## BaV2O4 (P21/m)
r²SCAN results
computed band-gap energy: 0.46 eV

## AgAlCl4 (I-4)
DD-r2SCANH with spin-orbit coupling results
computed band-gap energy: 7.10 eV

## HoLuS3 (Cmcm)
r2SCAN+rVV10 results
remark: 4f levels left out
computed band-gap energy: 1.02 eV

## AgOCN (P21/m)
HSE results
computed band-gap energy: 4.43 eV

## NaCuFe2S4 (Pc)
r²SCAN results
computed band-gap energy: 0.75 eV

## Pd5Cu10Sn3 (I4mm)
r²SCAN results
computed band-gap energy: 0.00 eV

## MnNbI6 (P-31m)
r2SCAN+U+rVV10 results
computed band-gap energy: 0.18 eV

## AgAlTe2 (I-42d)
HSE results
computed band-gap energy: 2.07 eV
experimental value: band gap = 2.3 eV

## Ta5IrB2 (I4/mcm)
GGA-PBE results
computed band-gap energy: 0.00 eV

## LiAsO2 (P21/c)
HSE results
computed band-gap energy: 5.10 eV

## RbAu4In4 (I4/m)
r2SCAN+rVV10 results
computed band-gap energy: 0.00 eV

## Cs2AgSb (Cmcm)
HSE results
computed band-gap energy: 1.74 eV

## Na2ZnSe2 (Ibam)
HSE results
computed band-gap energy: 2.82 eV
experimental value: band gap = 2.9 eV (powder, diffuse reflectance)

## Ac2VTcO6 (P21/c)
r²SCAN results
computed band-gap energy: 0.24 eV

## cubic CdO2
HSE results
computed band-gap energy: 3.16 eV

## BaMnO2 (I-42d)
HSE results
computed band-gap energy: 2.94 eV

## NaGaTe2 (I4/mcm)
HSEsol results
computed band-gap energy: 0.82 eV

## Li2CeAs2 (P-3m1)
HSE results
computed band-gap energy: 1.22 eV

## NaFeF4 (P21/c)
r²SCAN results
computed band-gap energy: 2.38 eV

## SrPb4S5 (R-3m)
r2SCAN+rVV10 results
computed band-gap energy: 1.01 eV

## LuHf2TaO8 (P1)
r2SCANh results
computed band-gap energy: 5.06 eV

## TlInP2Se6 (R-3)
HSE results
computed band-gap energy: 1.36 eV

## KV2F6 (P4/mmm)
r2SCAN+U results
computed band-gap energy: 0.21 eV

## BaSiO2S (P212121)
HSE results
computed band-gap energy: 5.46 eV